DFT results

With DFT-r2SCAN, we obtain for K₄As₂O₇I₂ (C2, no. 5) a volumetric mass density of 3.13 g/cm³, an E_hull (compound itself excluded from the hull) of 59 meV per atom and a cohesive energy of 3.65 eV/atom. With PBEsol+DMFT at 600 K with a fixed double counting, we obtain for Co₃GaSn₂ (P6/mmm, no. 191) (double counting: fixed, kelvin: 600) a magnetic-ion character at the poorer band edge in DMFT, set to 0 if gapless or if a wide band determines the gap of 0.0 %. Calculations on MnCuP (P4/nmm) with HSE06+D3 yield a calculated band gap E_g of 0.00 eV. Calculations on Sc₅NiSi₃ (P6₃/mcm, no. 193) with DFT-PBE yield an atomic volume of 18.5 Å³/atom. With r2SCAN+U, we obtain for MgNiTc₂O₆ (R-3, no. 148) a volumetric mass density of 5.89 g/cm³ and an E_hull (compound itself excluded from the hull) of 24 meV per atom. Calculations on Ca₄PNCl₂ (R-3m, no. 166) with r2SCAN+rVV10 yield a total magnetic moment per atom of 0.00 μ_B/atom. Calculations on Tl₂LaBr₅ (Pbam, no. 55) with DFT-PBE yield an atomic volume of 37.4 Å³/atom. Calculations on ThPtAsN (P4/nmm) with DFT-r2SCAN yield an atomic volume of 18.4 Å³/atom. With a study of an altermagnet's splitting in HSE06 (with r2SCAN+U's k-mesh correction), we obtain for NiOsO₃(OH) (Cc, no. 9) (remark: from a coarse k-mesh) an average altermagnetic spin splitting (HSE06) of 0.096 eV. With DFT-r2SCAN, we obtain for Li₄Cd₅Se₄S₃ (I-4m2, no. 119) (without spin polarization) an atomic volume of 23.4 Å³/atom. With DFT-r2SCAN, we obtain for AgSc3Ru2Te3 (Imm2) a rigidity modulus of 42 GPa and a tensile modulus of 110 GPa. Calculations on Li₂Fe₃VO₈ (Imm2, no. 44) with DFT-HSE06 yield an atomic volume of 10.2 Å³/atom. With r2SCAN+D4, we obtain for ClO₂F (P2₁2₁2₁, no. 19) an atomic volume of 15.5 Å³/atom. With DFT-r2SCAN, we obtain for CaYF₅ (P4/mmm, no. 123) a volumetric mass density of 4.35 g/cm³, an E_hull (compound itself excluded from the hull) of 128 meV per atom and a cohesive energy of 5.77 eV/atom. Calculations on PtSnO₄ (I4₁md, no. 109) with DFT-r2SCAN yield a total magnetic moment per atom of 0.00 μ_B/atom. Calculations on ReMn2B6 (Cmcm) with DFT-PBE yield a B_0 of 299 GPa. With DFT-r2SCAN, we obtain for Ho₆RuAu₂ (P-62m, no. 189) an enthalpy of formation of -0.59 eV/atom. With DFT-r2SCAN, we obtain for Sc₃Mn₃SiP₂ (P-62m, no. 189) a maximum local magnetic moment of 3.09 μ_B, a volume magnetization μ_0M of 0.66 T, an absolute spin polarisation at the Fermi level of 16 % and a min(E_non-FM) − E_FM of 28 meV per magnetic atom. When La2Zr2O7 (Fd-3m) is measured, the mean speed of sound is 4.126 km/s (polycrystal, 98.75% dense, ultrasonic reflection). With DFT-r2SCAN, we obtain for La₂Zr₂O₇ (Fd-3m, no. 227) a mean sound velocity (Debye average) of 4.29 km/s, a maximum sound velocity over all directions of 6.99 km/s, a lowest elastic wave velocity along any direction of 3.74 km/s, a longitudinal acoustic impedance of the polycrystalline aggregate of 41.7 MRayl and an amorphous limit of the lattice thermal conductivity at 300 K from the Cahill model of 1.14 W/m·K. With DFT-r2SCAN, we obtain for InVI₃ (R3c, no. 161) an enthalpy of formation of -0.63 eV/atom. Experiment gives YAsO4 (chernovite (zircon type), I41/amd) a density of 4.85 g/cm³. Calculations on YAsO4 (P4/nbm) with DFT-r2SCAN yield a volumetric mass density of 5.43 g/cm³. Calculations on Na₂ZnCoO₄ (Pc, no. 7) with DFT-r2SCAN yield a max. AM spin splitting of 0.11 eV, a mean altermagnetic spin-splitting energy ⟨ΔE⟩ of 0.019 eV and an energy by which the lowest altermagnetic ordering is favored over its best non-AM competitor of 6.2 meV per magnetic atom. Calculations on V₄SeS₈I₄ (P4/nmm, no. 129) (bands: pbesol) with constrained RPA (on PBEsol's bands without spin) yield a cRPA Hubbard U for the frontier d bands of 1.5 eV, a U/W for the frontier d manifold in the constrained random-phase approximation of 2.14 and an ion-to-ion electron-transfer cost over the orbitals' spread due to hopping of 1.91. With r2SCAN+rVV10, we obtain for Li2MgF4 (P4122) an atomic volume of 9.8 Å³/atom. With DFT-r2SCAN, we obtain for half-Heusler TiPtSn a calculated minimum vertical gap between the valence and conduction bands of 1.67 eV. Calculations on Sr₂CuTaO₆ (I4/m, no. 87) with DFT-HSE06 yield a calculated minimum vertical gap between the valence and conduction bands of 2.56 eV and a volumetric mass density of 7.08 g/cm³. Calculations on Mn5Co8Al3 (R-3m) with DFT-r2SCAN (remark: the magnetic order is undecided) yield a maximum local magnetic moment of 3.24 μ_B, a volume magnetization μ_0M of 0.26 T, an absolute spin polarisation at the Fermi level of 4 % and a min(E_non-FM) − E_FM of -3 meV per magnetic atom. With DFT-r2SCAN, we obtain for LiYTl (P-62m) an atomic volume of 24.0 Å³/atom. Calculations on BaPbTi₂O₆ (I4mm, no. 107) with DFT-r2SCAN yield a B_0 of 88 GPa. As measured, GeF4 (I-43m) has a density of 3.148 g/cm³ (solid). With rev-vdW-DF2, we obtain for GeF₄ (I-43m, no. 217) a volumetric mass density of 2.97 g/cm³. Calculations on Hf₆W₂C₇ (P-3m1, no. 164) with DFT-r2SCAN yield an enthalpy of formation of -0.84 eV/atom. With r2SCAN+rVV10, we obtain for (AsCl3)(AsF3) (P-1) an atomic volume of 22.2 Å³/atom.